DFT results

V2MoO8 (Cmm2) (-2% biaxial strain in the (001) plane) was studied in LDA (remark: doubtful: it relaxed to a cell whose proportions differ from the given one's by over 8%), where its energy difference ΔE with respect to the unstrained lattice equals 12.63 meV atom⁻¹ and its mean in-plane normal stress in the tension-positive convention equals -8.017 GPa.
MoIrAl (Imma) was studied in HSE06, where its cell volume per atom equals 14.5 Å³ per atom.
ZrTa3SiGe3Te4 (Cm) was studied in HSE06+D3(BJ), where its formation energy per atom equals -0.53 eV/atom.
Ti3Ru4Al (Pmmm) was studied in r2SCAN, where its cell volume per atom equals 14.1 Å³ per atom.
Within r2SCAN, Cu2CdSnSSe3 (Cm) is found to have an average bond length from Cu to its 4 closest atoms of 2.396 Å.
C4Ge3Si3 (Imm2) was studied in HSE06 (remark: doubtful: it includes the strain energy of another functional's geometry), where its formation energy per atom equals 0.48 eV/atom.
Within LDA, LaHgSbO (P4/nmm) is found to have a cell volume per atom of 21.9 Å³ per atom.
Within PBEsol, LaAuZn2Ga (F222) is found to have a computed energy band gap of 0.00 eV.
Within MACE-MPA-0 (machine-learned potential), Y2Ir3Zn (R-3m) is found to have a Hill shear modulus of 44.89 GPa, a Hill-averaged Young's modulus of 122.8 GPa, a C11 of 238.0 GPa, a C12 of 130.3 GPa, a C13 of 113.5 GPa and a C33 of 214.1 GPa.
Within PET-OMat-S (machine-learned potential), W3RhAl4 (Cmmm) is found to have a Hill shear modulus of 70.53 GPa, a Hill-averaged Young's modulus of 186.9 GPa, a polycrystalline Poisson's ratio ν (Hill average) of 0.325, a polycrystalline longitudinal elastic wave velocity v_l of 5.100 km s⁻¹, a speed of sound (shear waves, polycrystal) of 2.595 km s⁻¹ and an elastic-constant Debye temperature T_D of 350.2 K.
Within MACE-MPA-0 (machine-learned potential), TaVCu6Zn4 (I4/mmm) is found to have a formation energy per atom of -0.02 eV/atom.
Within PBEsol, half-Heusler TiIrSb (F-43m) is found to have a C44 of 73.21 GPa, a polycrystalline Poisson's ratio ν (Hill average) of 0.327, a polycrystalline longitudinal elastic wave velocity v_l of 5.000 km s⁻¹, a speed of sound (shear waves, polycrystal) of 2.537 km s⁻¹ and an elastic-constant Debye temperature T_D of 317.4 K.
Within HISS, CaSnPb3S5 (Imm2) (remark: doubtful: it includes the strain energy of another functional's geometry) is found to have a CaPb4S5–CaSn4S5 mixing energy (Immm endmembers as reference) of 3.197 meV atom⁻¹.
Within r2SCAN, Nb9Fe2Ru (C2/m) (+2% biaxial strain in the (001) plane) is found to have a mean density of states in a window of roughly ±0.4 eV centred on E_F of 0.707 states/eV per atom, an energy difference ΔE with respect to the unstrained lattice of 11.46 meV atom⁻¹ and a mean in-plane normal stress in the tension-positive convention of 5.408 GPa.
zinc blende beryllium selenide (at 20 GPa) was studied in PBEsol, where its static dielectric constant ε_0 equals 7.3.
Zn5SeTe4 (I-4) was studied in GW (G₀W₀@r²SCAN), where its computed minimum direct band gap equals 2.393 eV.
Al6BAs7 (R3m) was studied in r2SCAN, where its electron band mass equals 0.12 mₑ.
Within r²SCAN+D3(BJ), Ga3Al2N4Sb (R3m) is found to have a computed energy band gap of 0.00 eV.
Ga5Al3TeSe7 (P3m1) (-2.25% biaxial strain in the (0001) plane, other dimensions held) was studied in HSE06+D3(BJ) (remark: without LO-TO splitting), where its top zone-centre optical mode equals 485 cm⁻¹.
Within SevenNet-0 (machine-learned potential), NbMoGe4 (C2/m) is found to have a compression modulus of 148 GPa.
Within WC, YZnGa2 (P4/mmm) is found to have a computed energy band gap of 0.00 eV.
Within PET-OMat-S (machine-learned potential), MgSiO3 (magnesium metasilicate) (Ibam) (+2.25% shear strain between [001] and [010]) (remark: without LO-TO splitting) is found to have a top zone-centre optical mode of 1086 cm⁻¹. Measurements on unstrained MgSiO3 (R-3) find a highest zone-centre phonon of 802 cm⁻¹ (powder, 293 K, Raman spectroscopy).
Ba3SrNb2O9 (P-3m1) (-2.4% biaxial strain in the (0001) plane) was studied in HSE06+BSE, where its exciton binding energy (lowest direct state) equals 0.703 eV, its first bright exciton energy E_X equals 4.028 eV and its BSE refractive index at 589 nm equals 2.199.
Within LDA, CdSnPAs (I212121) (remark: doubtful: it includes the strain energy of another functional's geometry) is found to have a formation energy per atom of -0.07 eV/atom.